Calculated properties

Crystal, Symmetry, Case, Functional, Remark, Result, expt.
Pd5Ni4, Immm, -2% uniaxial strain along [100], r2SCAN, -, total magnetic moment per atom 0.6 μB/atom, -
BiTaS4, Pnna, -, PBEsol, -, median optical transition energy 2.035 eV, -
ScFeSb, P63mc, -, AM05+SOC, -, D(E) averaged from about 0.2 eV below to about 0.2 eV above EF 0.947 states/eV per atom; maximum local spin moment 1.487 μ_B; maximum absolute site-resolved orbital moment m_orb 0.076 μ_B, -
CrHgO2, R-3m, spins up-down-up-down, PBEsol, -, total magnetic moment per atom 0.0 μB/atom, -
hollandite-type MnO2, -, -, optPBE-vdW, not the ground state, maximum local spin moment 2.755 μ_B, MnO2 (P42/mnm): ordered moment 2.34 μB (for Mn)
Mo3RuIrPt, Amm2, at 4 GPa, PET-OMAD-S (machine-learned potential), -, V/N 14 A^3/atom, -
NaBaTiBiO6, F-43m, "+1% biaxial strain in the (001) plane, other dimensions held", r2SCAN, doubtful, average electron effective mass 0.34 m₀, -
Ru2MoCrN4, P-6m2, -, TM, -, D(E) averaged from about 0.2 eV below to about 0.2 eV above EF 0.835 states/eV per atom, -
ordered MgGeSe1.5Te1.5, Cm, -, LDA, -, D(E) averaged from about 0.2 eV below to about 0.2 eV above EF 0.159 states/eV per atom, -
ZrS, P4/nmm, -, PBEsol, -, unit-cell parameter a 3.580 Å; c lattice constant 5.404 Å; D_calc 5.913 g/cm³; ⟨dNN⟩ 2.592 Å; minimum distance from Zr to any other atom 2.592 Å, "a = 3.55, c = 6.31 Å (diffraction)"
Cs2CaZn2S4, C2/m, +1% uniaxial strain along [010], HSE06, -, largest Zn–ligand distance in the first coordination shell 2.445 Å; mean ε_trans -0.230 %, -
C10H6Tl2F4N4, C2/m, at 3 GPa, HSE06+D3(BJ), -, calculated Eg^dir 2.992 eV, -
tetragonal CsAuBr3 perovskite, -, -1.6% biaxial strain in the (001) plane, r2SCAN, -, directionally averaged hole effective mass (harmonic mean) 0.157 m₀; E_strained − E_unstrained 2.764 meV per atom; direction-averaged in-plane stress σip (positive for tension) -0.773 GPa, -
BaSr2S3, C2/c, -, MACE-MPA-0 (machine-learned potential), -, V/N 30 A^3/atom, -
C4H4Cl2, P-1, at 1.5 GPa, r²SCAN+D3(BJ), -, average electron effective mass 0.99 m₀, -
Cd3HgS4, Pmm2, -, PBEsol, -, calculated Eg^dir 0.581 eV, -
Mg2Ga2O5, P63/mmc, on the lattice of Mg2In2O5, RS-DDH, -, photon energy at which the absorption coefficient reaches 10 μm⁻¹ 3.906 eV; reflectance R at λ = 589 nm 9.305 %; RI at 589 nm 1.878; extinction coefficient κ (λ = 589 nm) 0.000; RI at 193 nm 1.929; extinction coefficient κ (λ = 193 nm) 0.434, -
CuV3O8, C2/m, +0.5% biaxial strain in the (010) plane, r2SCAN, doubtful: the result may have an error that comes from the set-up or the analysis, total magnetic moment per atom 0.0 μB/atom, -
PbSi8C, R3m, -, HSE06, -, formation energy from the elements 0.4 eV/atom, -
HfTiAsSb, P3m1, P3m1 order with 38% unlike pairs, optB88-vdW, doubtful: it includes the strain energy of another functional's geometry, relative energy E_rel (reference: P63mc ordering) -104.5 meV per atom, -
Mn2IrCo2PdGa2, P-4m2, -, SevenNet-l3i5 (machine-learned potential), -, second-order elastic constant C44 63.99 GPa; ν (Hill average) 0.441; longitudinal sound speed in the polycrystalline material 4.527 km/s; transverse sound velocity vt of the polycrystalline aggregate 1.467 km/s; ΘD (elastic) 209.9 K, -
CoNiCu3Al5, P4mm, -, PBEsol, -, formation energy from the elements -0.4 eV/atom, -
ZrTaSTe3, P3m1, -3% biaxial strain in the (0001) plane, r²SCAN+D3(BJ), -, lattice strain Δd/d0 of the (0001) planes 2.068 %, -
UGeSe, I4/mmm, +1% uniaxial strain along [001], mBEEF, -, total magnetic moment per atom 0.7 μB/atom, -